First-principles data

| crystal | space group | case | theory | volume [Å³/atom] | observed |
|---|---|---|---|---|---|
| SrNbO3 | Imma | - | DFT-PBEsol | 12.9 | SrNbO3 (Pnma): volume = 13.07 Å³/atom (diffraction) |
| SnPtAlLi | F-43m | - | DFT (LDA) | 15.6 | - |
| Ga6P5As | C222 | - | DFT-r2SCAN | 20.6 | - |
| ScIn2GaO6 | R3 | - | SevenNet-0 (machine-learned potential) | 12.1 | - |
| CaKCO3F | P-6m2 | - | revPBE+D3(BJ) | 14.7 | volume = 14.34 Å³/atom (295 K, diffraction) |
| PbRbI2Br | Pmmm | under an applied pressure of 1.5 GPa | optB88-vdW | 41.2 | - |
| Nb4TiZrN6 | C2 | (001) in-plane biaxial strain of -0.8% | DFT-r2SCAN | 10.7 | - |
| Cu3AgO2 | Cmce | +2% axial strain in the [100] direction | CHGNet 0.3.0 (machine-learned potential) | 14.4 | - |
| InPS4 | I-4 | - | MACE-MPA-0 (machine-learned potential) | 25.5 | volume = 23.87 Å³/atom (diffraction) |
| TaHf2C3 | I4/mmm | - | PET-OMat-S (machine-learned potential) | 12.0 | - |
| Zn2Hg2Se3Te | Pm | +1.2% uniaxial strain along [100] | DFT-PBEsol | 26.9 | - |
| GaIn3TeSe3 | P3m1 | - | PET-OMat-S+D3(BJ) (machine-learned potential) | 29.4 | - |
| HfSiN2O | P2_1 | - | DFT-r2SCAN | 15.5 | - |
| TiZrCN | P4/mmm | - | DFT-r2SCAN | 11.3 | - |
| Mn3Fe13 | P4/mmm | - | MEAM (force field) | 11.8 | - |
| copper(II) oxide | P4_2/mmc | +1% axial strain in the [110] direction | AM05 | 10.8 | unstrained CuO (C2/c): volume = 10.11 Å³/atom (diffraction) |
| Cd3F2Br2Cl2 | Fmmm | - | revPBE+D3 | 29.8 | - |
| ordered Mg0.5Zn0.5O | C2/m | - | DFT-PBE | 9.9 | - |
| CdCrSTe | P3m1 | - | DFT-PBEsol | 21.1 | - |
| PCoO3 | P4mm | under an applied pressure of 5 GPa | PET-MAD-S 1.6 (machine-learned potential) | 9.7 | - |
| Nb2SrC2 | P2/m | (001) in-plane biaxial strain of -2% | DFT-PBEsol | 16.6 | - |
| SiSn | Ama2 | - | DFT-PBEsol | 26.9 | - |
| Pb2ScPS6 | Fm-3m | under an applied pressure of 2 GPa | DFT-PBEsol | 20.0 | - |
| Ge3Si3N8 | Pm | -2% uniaxial strain along [001] | PET-OMAD-S+D3(BJ) (machine-learned potential) | 11.2 | - |